First-principles data

Compound; Symmetry; Case; Functional; Remark; Result; observed
BiSb3Te6; Cm; substitutional Cd on the Sb site (site 3 of 3), 1 in 9; PBE+D3(BJ); -; "calculated largest energy gap near the Fermi level 0.364 eV; calculated energy gap between occupied and unoccupied states 0.000 eV"; undoped BiSb3Te6 (alloy, R-3m): band gap 0.17 eV (FTIR absorption edge)
1T-HfS2; P-3m1; Sc substituting for Hf, under +3% of biaxial strain in the (0001) plane, 1 in 9; LDA; doubtful: the moment doesn't fit the electron count, so bands are partly filled on this k-mesh; "calculated largest energy gap near the Fermi level 0.844 eV; calculated energy gap between occupied and unoccupied states 0.000 eV"; undoped HfS2 (P-3m1): band gap 1.96 eV
15R-zinc sulphide; R3m; -; HSEsol; -; "calculated largest energy gap near the Fermi level 3.264 eV; calculated energy gap between occupied and unoccupied states 3.264 eV"; ZnS (β, F-43m): band gap 3.6 eV (0 K)
InGa2Al3Te6; -; neutral Te vacancy (next to 3 Al) in a sheet, 36-atom cell; HSEsol; -; "calculated largest energy gap near the Fermi level 0.974 eV; calculated energy gap between occupied and unoccupied states 0.974 eV"; -
ordered PbS0.5Se0.25Te0.25; P2/m; substitutional Al on the Pb site (next to 3 S, 1 Se and 2 Te), 1 in 16; r²SCAN; -; "calculated largest energy gap near the Fermi level 0.967 eV; calculated energy gap between occupied and unoccupied states 0.000 eV"; -
B6P5As; Cm; Si substituting for P (site 5 of 5), 20% Si; r²SCAN; -; "calculated largest energy gap near the Fermi level 0.599 eV; calculated energy gap between occupied and unoccupied states 0.000 eV"; -
ordered CdS0.6Se0.4; Cm; -; HSE06@PBE; -; "calculated largest energy gap near the Fermi level 1.436 eV; calculated energy gap between occupied and unoccupied states 1.436 eV"; -
ordered LiGa0.5Al0.5Te2; I-4; neutral Al vacancy, 32-atom cell; GGA-PBE; -; "calculated largest energy gap near the Fermi level 1.074 eV; calculated energy gap between occupied and unoccupied states 0.000 eV"; -
Sc2Ga2SiO8; C2/m; -; HSE06; -; "calculated largest energy gap near the Fermi level 5.206 eV; calculated energy gap between occupied and unoccupied states 5.206 eV"; -
InGaAlP3; Imm2; neutral P vacancy (next to 2 Al and 2 Ga), 30-atom cell; GGA-PBEsol; -; "calculated largest energy gap near the Fermi level 0.788 eV; calculated energy gap between occupied and unoccupied states 0.000 eV"; -
SnMoS4; P-6m2; substitutional Hf on the Sn site, under -2% of biaxial strain in the (0001) plane, 1 in 4; PBE0; -; "calculated largest energy gap near the Fermi level 1.459 eV; calculated energy gap between occupied and unoccupied states 1.459 eV"; -
ordered Mo0.5W0.5O3; P4mm; substitutional vanadium on the Mo site, 1 in 4; PW91; -; "calculated largest energy gap near the Fermi level 0.242 eV; calculated energy gap between occupied and unoccupied states 0.000 eV"; -
orthorhombic magnesium silicon nitride; -; -; HSE06@PBE; -; "calculated largest energy gap near the Fermi level 5.344 eV; calculated energy gap between occupied and unoccupied states 5.344 eV"; band gap 5.6 eV (wurtzite-type superstructure, orthorhombic, powder, X-ray absorption and emission spectroscopy)
LiBaP; P31m; substitutional Ge on the P site (next to 3 Ba and 6 Li), 1 in 9; r2SCAN+rVV10; -; "calculated largest energy gap near the Fermi level 1.148 eV; calculated energy gap between occupied and unoccupied states 0.000 eV"; -
ordered Hf0.5Zr0.5SiO4; I-4m2; neutral O vacancy (site 2 of 2), 36-atom cell; HSE06@PBE; -; "calculated largest energy gap near the Fermi level 4.189 eV; calculated energy gap between occupied and unoccupied states 4.189 eV"; -
chalcopyrite silver indium selenide; -; neutral In vacancy, 32-atom cell; r2SCAN+D3(BJ); -; "calculated largest energy gap near the Fermi level 0.574 eV; calculated energy gap between occupied and unoccupied states 0.000 eV"; undoped AgInSe2 (I-42d): band gap 1.2 eV (powder, optical band gap)
Mg4AsBr3Cl2; P-62m; substitutional Cu on the Mg site (next to 2 As and 3 Br), 12.5% Cu; GGA-PBEsol; doubtful; calculated largest energy gap near the Fermi level 0.945 eV; -
barium iodide; P-62m; substitutional Te on the I site (11-fold site), 8.33% Te; PBE0; doubtful; calculated largest energy gap near the Fermi level 2.151 eV; -
Ga3PAs2; P3m1; under +0.5% of biaxial strain in the (0001) plane ({111} on the underlying cubic axes); r²SCAN; -; "calculated largest energy gap near the Fermi level 0.997 eV; calculated energy gap between occupied and unoccupied states 0.997 eV"; -
ordered CdS0.75Se0.25; R3m; -; r²SCAN; -; "calculated largest energy gap near the Fermi level 1.099 eV; calculated energy gap between occupied and unoccupied states 1.099 eV"; -
Ge3SiO8; C2/m; neutral Ge vacancy (site 1 of 2), 48-atom cell; r2SCAN+rVV10; -; "calculated largest energy gap near the Fermi level 2.450 eV; calculated energy gap between occupied and unoccupied states 0.265 eV"; -
SnBiSbTe4; -; neutral Sn antisite on the Bi site in a sheet, 28-atom cell; HSEsol; -; "calculated largest energy gap near the Fermi level 0.657 eV; calculated energy gap between occupied and unoccupied states 0.000 eV"; -
CdZn2O3; R3; -; r²SCAN; -; "calculated largest energy gap near the Fermi level 0.628 eV; calculated energy gap between occupied and unoccupied states 0.628 eV"; -
disodium phosphate; P2_1; -; HSE06@PBE; -; "calculated largest energy gap near the Fermi level 6.839 eV; calculated energy gap between occupied and unoccupied states 6.839 eV"; -
La2Y3LuO9; Cm; -; GGA-PBE; -; "calculated largest energy gap near the Fermi level 3.646 eV; calculated energy gap between occupied and unoccupied states 3.646 eV"; -
Li6Cl5Br; P2/m; -; GGA-PBE; -; "calculated largest energy gap near the Fermi level 5.687 eV; calculated energy gap between occupied and unoccupied states 5.687 eV"; -
Ga2AlAs2Sb; Imm2; neutral Al vacancy, 30-atom cell; mBJ; -; "calculated largest energy gap near the Fermi level 0.641 eV; calculated energy gap between occupied and unoccupied states 0.000 eV"; -
NaZnAs; P4/nmm; neutral Zn vacancy, 24-atom cell; GGA-PBE; -; "calculated largest energy gap near the Fermi level 0.515 eV; calculated energy gap between occupied and unoccupied states 0.000 eV"; -
Sn4S7Se; P3m1; neutral S vacancy (site 7 of 7), 36-atom cell; HSE06; -; "calculated largest energy gap near the Fermi level 1.386 eV; calculated energy gap between occupied and unoccupied states 1.386 eV"; -
C40 molybdenum disilicide; -; -; HSE06; -; "calculated largest energy gap near the Fermi level 0.573 eV; calculated energy gap between occupied and unoccupied states 0.573 eV"; -
TiWO5; Pmc2_1; substitutional Hf on the Ti site, 1 in 4; LDA; -; "calculated largest energy gap near the Fermi level 2.185 eV; calculated energy gap between occupied and unoccupied states 2.185 eV"; -
RbSn2AsBr2; P-6m2; substitutional S on the Br site, 1 in 8; SCAN; doubtful: the moment doesn't fit the electron count, so bands are partly filled on this k-mesh; "calculated largest energy gap near the Fermi level 0.215 eV; calculated energy gap between occupied and unoccupied states 0.000 eV"; -